Simulation summary

KTi6Nb3Pb3Sn2 in I4mm by r²SCAN+rVV10 → density ρ 7.26 g/cm^3, energy relative to the most stable decomposition products 279 meV/atom, cohesive energy of the solid 4.49 eV atom⁻¹, D(EF) 0.72 per eV per atom
beta-ThSi2 by r²SCAN+rVV10 → average volume per atom 20.3 Å³/atom; vs experimental value: volume = 20.38 Å³/atom (diffraction)
Fe2Co3Ga in P-3m1 by DFT-r2SCAN → G-modulus 112 GPa, modulus of elasticity 286 GPa
YB3O6 in P63/mmc by DFT-r2SCAN → enthalpy of formation -2.88 eV atom⁻¹
rubidium gadolinium scandium oxide (Rb3Gd2ScO6) in C2/m by DFT-HSE06 → theoretical bandgap 4.90 eV
Th7Co4Ge2Si7 in P21/m by DFT-r2SCAN → net magnetic moment μ 0.00 Bohr magnetons per atom
W7Sb16O48Te in P1 by r²SCANh → average volume per atom 14.0 Å³/atom
Ag2Cd2InV3O12 in Cc by DFT-r2SCAN → G-modulus 25 GPa, modulus of elasticity 70 GPa
KWO3 in Pn-3 by r²SCAN+rVV10 → incompressibility 114 GPa
Mn-Pd-Hg compound MnPd5Hg2 in C2/m by DFT-r2SCAN → enthalpy of formation -0.28 eV atom⁻¹
strontium titanium nitride (SrTiN2) in P4/nmm, (001) surface plane, slab: large by RPBE → carbon adsorption energy calculated with the RPBE functional 2.96 eV
CaY2MgAl2Hf2O12 in I-42d by DFT-HSE06 → theoretical bandgap 6.62 eV